DFT results

| crystal | symmetry | system | measured | theory | cell volume per atom [A^3/atom] |
|---|---|---|---|---|---|
| monoclinic VTiHfSe$_6$ | Cm | uniaxial [010] strain of +1.5% | - | rev-vdW-DF2 | 22.3 |
| MnSO4 | Cmcm | -2.4% biaxial strain in the (001) plane | unstrained MnSO4 (Cmcm): volume = 12.09 Å³/atom (diffraction) | r²SCAN | 11.8 |
| tetragonal Hg$_4$AgBa$_2$Sb$_3$ | P$\bar{4}$m2 | - | - | r²SCAN | 30.2 |
| C5H10N2O7P2 | P-1 | at 6 GPa | C5H10N2O7P2 (P-1) at ambient pressure: volume = 9.14 Å³/atom (298 K, diffraction) | rVV10 | 7.8 |
| tetragonal VLaSe$_4$ | I4$_1$/a | - | - | r²SCAN | 27.3 |
| Ca3GeO | Imma | - | Ca3GeO (Pm-3m): volume = 21.14 Å³/atom (diffraction) | PET-OMat-S+D3(BJ) (machine-learned potential) | 20.5 |
| trigonal W$_2$GaNaO$_8$ | P$\bar{3}$m1 | - | - | LDA | 13.8 |
| LaPtGaSi | Cmcm | - | - | r²SCAN | 20.6 |
| rhombohedral SnCr$_2$CoO$_6$ | R3 | - | - | GGA-PBEsol | 10.3 |
| Fe3N | P6322 | - | volume = 10.58 Å³/atom (diffraction) | GGA-PBEsol | 9.7 |
| hexagonal InHf$_4$C$_2$Sb | P$\bar{6}$m2 | - | - | GGA-PBEsol | 17.1 |
| triclinic C$_{40}$H$_{24}$S$_2$ | P$\bar{1}$ | at 1 GPa | C40H24S2 (P-1) at ambient pressure: volume = 10.57 Å³/atom (200 K, diffraction) | r2SCAN+D3(BJ) | 9.4 |
| CO2 | Cc | - | CO2 (Pa-3): volume = 14.82 Å³/atom (150 K, diffraction) | MACE-MPA-0 (machine-learned potential) | 8.3 |
| trigonal Ge$_2$Ga$_2$Se$_5$ | P$\bar{3}$m1 | - | - | r2SCAN+rVV10 | 21.8 |
| hexagonal Au$_2$Ge$_3$ | P6$_3$/mmc | - | - | HSEsol | 19.4 |
| orthorhombic ordered Ge$_{0.375}$Sn$_{0.625}$ | Fmm2 | - | - | r²SCAN | 30.4 |